When CrIr (space group P4/mmm) is calculated with PBE, the formation energy is 0.05 eV/atom. We ran r2SCAN on MgBe$_2$Sb$_2$ (space group #164) and found that its density is 4.69 g/cm³, its cohesive energy is 2.92 eV/atom and its states at Fermi level is 0.045 per eV per atom. We ran r2SCAN on KClO$_4$ (space group #92) and found that its density is 2.61 g/cm³, its energy above competing phases is 41 meV/atom and its cohesive energy is 2.98 eV/atom. Measurements on KClO4 (rhombic, Pnma) find a density of 2.52 g/cm³ (283 K). We ran r²SCAN+U on BaCr2O4 (space group Fd-3m) and found that its net magnetic moment is 0.86 μB/atom. When Li2NiF4 (space group Imma) is calculated with HSE06, the theoretical least direct gap is 6.43 eV. When ZrCl$_2$ (space group #62) is calculated with HSEsol, the net magnetic moment is 0.00 μB/atom. We ran rev-vdW-DF2 on Si2O3Br2 (space group P321) and found that its exfoliation energy is 6.5 meV/Å². When Ca$_3$HfTe$_2$Br$_6$ (space group #166) is calculated with HSE06, the theoretical least direct gap is 1.38 eV. When LiMg3MoO5 (space group P2) is calculated with r²SCAN+U, the formation energy is -2.60 eV/atom. We ran r²SCAN+U on Rb$_2$KFeF$_5$ (space group #46) and found that its density is 3.67 g/cm³ and its energy above competing phases is 24 meV/atom. We ran r2SCAN on MnIn$_2$SnP$_4$ (space group #82) and found that its largest atomic moment is 4.07 μB, its magnetisation is 0.00 T and its lead of parallel spins over the best other order is -19 meV per magnetic atom. We ran r²SCAN+rVV10 on Cs$_3$Nb$_2$Cl$_9$ (space group #194) (remark: the magnetic order is undecided) and found that its largest atomic moment is 0.55 μB. We ran r2SCAN on GdRu3C (space group Pm-3m) and found that its bulk modulus is 228 GPa. We ran r2SCAN on BaHgO2 (space group P-31m) and found that its volume is 21.5 Å³/atom. Measurements on BaHgO2 (P6322) find a volume of 20.59 Å³/atom (diffraction). We ran r2SCAN on Li$_5$CrMn$_3$As$_4$ (space group #8) and found that its net magnetic moment is 0.00 μB/atom. We ran r2SCAN on CuGe$_4$P$_3$ (space group #7) and found that its density is 4.64 g/cm³, its energy above competing phases is 2 meV/atom and its cohesive energy is 3.80 eV/atom.